PBE0@PBE gives KNbO3 (space group Amm2) a computed E_g^dir of 5.588 eV. HSEsol predicts that zircon-type lutetium vanadate (space group I4_1/amd) (+4.5% uniaxial strain along [001], other dimensions held) has a computed E_g^dir of 4.197 eV. In the lab, unstrained LuVO4 (I41/amd) shows a band gap of 3.76 eV (optical absorption). LAK predicts that tetragonal ScGeSe2I (space group I-4m2) has a computed E_g^dir of 0.976 eV. HSEsol gives rutile tin(IV) oxide (space group P4_2/mnm) (-2% biaxial strain in the (110) plane) a computed E_g^dir of 3.193 eV. Measurements on unstrained SnO2 (P42/mnm) find a band gap of 3.6 eV (300 K, optical). PBE+D3 gives orthorhombic ordered Cd0.25Zn0.75Se (space group Pmm2) a computed E_g^dir of 0.849 eV. Measurements on Cd0.25Zn0.75Se (alloy, F-43m) find a band gap of 2.46 eV (film, 15 K, photoluminescence). PBE0 gives orthorhombic RuAsSb (space group Pmn2_1) a computed E_g^dir of 1.715 eV. HSE06@PBE gives Sr2HfPbO6 (space group Pmm2) a computed E_g^dir of 2.805 eV. PBE0@PBE predicts that Ga4PAs3 (space group Amm2) (+1.5% biaxial strain in the (001) plane) has a computed E_g^dir of 1.990 eV. In the lab, Ga4PAs3 (alloy, F-43m) shows a band gap of 1.72 eV (film, photoluminescence). WC gives KCu2TaSe4 (space group Ama2) (+1% biaxial strain in the (010) plane) a computed E_g^dir of 1.780 eV. GGA-PBE predicts that monoclinic ordered In0.75Ga0.25P (space group Cm) (+1.5% biaxial strain in the (001) plane, other dimensions held) has a computed E_g^dir of 0.339 eV. As measured, In0.75Ga0.25P (P63mc) has a band gap of 1.6 eV (nanostructure, 10 K, photoluminescence assigned to band-to-band emission). GGA-PBEsol predicts that a sheet of InSbSeTe2 (on the lattice of BiSbSeTe2) has a computed E_g^dir of 0.670 eV. GW (G₀W₀@PBE) gives zinc-blende ZnS a computed E_g^dir of 3.375 eV. Experiment gives it a band gap of 3.67 eV (cubic, 298 K).